DFT results

Calculations on Ba2LaNbO6 (C2/m) (uniaxial strain ε = +1% along [010]) with DD-RSH-CAM+SOC yield a calculated band gap of 5.76 eV.
In experiments on AgAlS2 (P3m1) at ambient pressure, the volume is 18.14 Å³/atom (diffraction). Calculations on silver aluminum sulfide (P-4m2) (at a pressure of 1.5 GPa) with PET-OMat-S (machine-learned potential) yield a volume of 21.1 Å³/atom.
Calculations on KGaAsH (P3m1) with PBEsol (remark: without LO-TO splitting) yield a highest zone-center phonon frequency of 1560 cm-1.
Calculations on Sn2HfS2Se4 (P3m1) with rVV10 yield a lowest optical phonon at the zone centre (negative if imaginary) of 17.24 cm⁻¹.
Calculations on LaZnAl3 (I-4m2) (using the LaZnGa3 cell parameters) with LDA yield a density of states within about 0.2 eV of the Fermi level of 0.252 states/eV per atom.
With r2SCAN, we obtain for InLaPt2Al2 (P-3m1) a density of states within about 0.2 eV of the Fermi level of 0.468 states/eV per atom.
Calculations on Sr3BrCl5 (Amm2) with r2SCAN yield a lowest optical phonon at the zone centre (negative if imaginary) of 44.86 cm⁻¹, a mean electronic relative permittivity of 3.041 and a long-wavelength refractive index (mean over directions) of 1.744.
In the lab, TiCoSb (half-Heusler, F-43m) shows a thermal conductivity of 25 W/(m K) (323 K, undoped). With PBEsol, we obtain for half-Heusler titanium cobalt antimonide (uniaxial strain ε = -2% along [110]) a lowest optical phonon at the zone centre (negative if imaginary) of 236.0 cm⁻¹, a mean lattice thermal conductivity at 300 K of 25.66 W/(m K) and a mean lattice thermal conductivity at 300 K with a single isotope of each element of 26.28 W/(m K).
With Stillinger-Weber (force field), we obtain for Cd3SeTe2 (P63mc) a volume of 31.8 Å³/atom.
With r2SCAN+rVV10, we obtain for Zr4NiPd (P4/mmm) a density of states within about 0.2 eV of the Fermi level of 0.754 states/eV per atom.
With PBEsol+DMFT, we obtain for Y3CuO6 (P2/m) a largest lasting moment of a d shell in the paramagnet of 0.000 μB and a largest instantaneous moment of a d shell of 0.814 μB.
Calculations on 2H-ScCuO2 (at a pressure of 5 GPa) with r2SCAN yield a lowest optical phonon at the zone centre (negative if imaginary) of 38.11 cm⁻¹, a mean lattice thermal conductivity at 300 K of 23.27 W/(m K), a lattice thermal conductivity across the c axis at 300 K of 21.14 W/(m K), a lattice thermal conductivity along the c axis at 300 K of 27.52 W/(m K) and a mean lattice thermal conductivity at 300 K with a single isotope of each element of 23.79 W/(m K).